Computed values

PBEsol predicts that Ag2NiSn in Pmm2, #25 (+4.5% (001) biaxial strain) has a unit-cell edge length a of 4.747 Å, a cell parameter along the b axis of 6.169 Å, a c of 4.558 Å, a ρ of 9.782 g/cm^3, a mean nearest-neighbour distance of 2.719 Å and a shortest Ni–neighbor distance in the first coordination shell of 2.709 Å.
PBEsol predicts that AlAsN2 in P3m1, #156 has a ΔH_f of -0.27 eV atom⁻¹.
PBE predicts that Fe3CoMn3 in Cm (+1% biaxial strain in the (100) plane) (remark: doubtful) has a theoretical VBM–CBM gap of 0.00 eV.
PET-OMat-S (machine-learned potential) predicts that AsCu3Se4 in I-42m, #121 (+2% (001) biaxial strain) has a mean atomic volume of 22.4 Å³ per atom.
r2SCAN+D3(BJ) predicts that SnF4 in I4/mmm (+1.6% biaxial strain in the (001) plane, other dimensions held) has a theoretical smallest valence-to-conduction band gap at the same k-point of 4.201 eV.
PBEsol predicts that CoLa2O6Ti in P4/mmm, #123 has a ΔH_f of -2.91 eV atom⁻¹.
PBEsol gives CdCrSTe in P3m1, #156 a ΔH_f of -0.19 eV atom⁻¹.
PBE predicts that HfO5W in Amm2, #38 has a ΔH_f of -2.68 eV atom⁻¹.
PBE predicts that a sheet of LiTa2S4 has an electron work function of 5.79 eV.
PBE gives SnZr3 in Fm-3m, #225 (+4.5% axial strain in the [111] direction) a theoretical VBM–CBM gap of 0.00 eV. Measurements on unstrained SnZr3 (A15, Pm-3n) find a band gap of 0 eV (a metal, no gap).
PBEsol gives half-Heusler ScAuSn in F-43m a mean atomic volume of 22.2 Å³ per atom. Experimentally, it has a volume of 22.04 Å³/atom (diffraction).
PBEsol predicts that BeTe3 in P-421m, #113 has a ΔH_f of 0.21 eV atom⁻¹.
PBE gives CrNi4Tl in P3m1, #156 a unit-cell edge length a of 4.831 Å and a c of 7.829 Å.
TPSS predicts that MgO in Fm-3m, #225 has a mean atomic volume of 9.5 Å³ per atom. Experiment gives it a volume of 9.28 Å³/atom (77 K, diffraction).
HSE06 gives ordered Sn0.25Ge0.5Si0.25 in Cm, #8 a theoretical VBM–CBM gap of 0.45 eV.
HSE06@PBE gives ordered Ge0.25Si0.75C in P3m1, #156 (+0.75% (0001) biaxial strain) a theoretical smallest valence-to-conduction band gap at the same k-point of 4.335 eV.
PBEsol gives ordered Si0.5Sn0.5 in R3m, #160 a mean atomic volume of 26.8 Å³ per atom.
PET-MAD-S 1.6 (machine-learned potential) gives ordered Ba0.25Sr0.75F2 in Pm-3m, #221 a polycrystalline shear modulus in the Voigt-Reuss-Hill approximation of 34.51 GPa, an isotropic Young's modulus in the Voigt–Reuss–Hill (VRH) scheme of 88.75 GPa, a single-crystal elastic constant C11 of 117.0 GPa, a single-crystal elastic constant C12 of 45.03 GPa, a single-crystal elastic constant C44 of 33.56 GPa and a Poisson's ratio (Hill) of 0.286.
LDA predicts that GaBP2 in P-4m2 has a lowest optical phonon frequency at Γ (imaginary shown as negative) of 162.4 cm-1.
PET-MAD-S 1.6 (machine-learned potential) predicts that ordered Sc0.75In0.25N in I4/mmm, #139 has a polycrystalline shear modulus in the Voigt-Reuss-Hill approximation of 138.5 GPa, an isotropic Young's modulus in the Voigt–Reuss–Hill (VRH) scheme of 333.9 GPa, a single-crystal elastic constant C11 of 351.0 GPa, a single-crystal elastic constant C12 of 103.6 GPa, a single-crystal elastic constant C13 of 113.5 GPa and a single-crystal elastic constant C33 of 339.3 GPa.
CHGNet 0.3.0 (machine-learned potential) predicts that InGaP2 in Pmn21 has a mean atomic volume of 23.0 Å³ per atom.
LDA gives SrMnCoAs2 in I-4m2 (+1.6% biaxial strain in the (001) plane) a density of electronic states g(E) within roughly 0.2 eV on either side of the Fermi level of 0.557 states/eV per atom.
PBEsol predicts that hcp Gd has a lowest optical phonon frequency at Γ (imaginary shown as negative) of 58.32 cm-1.
MACE-MPA-0 (machine-learned potential) gives BIn2P3 in P3m1, #156 (remark: without LO-TO splitting) a highest phonon wavenumber at q = 0 (without LO–TO splitting) of 598 cm-1.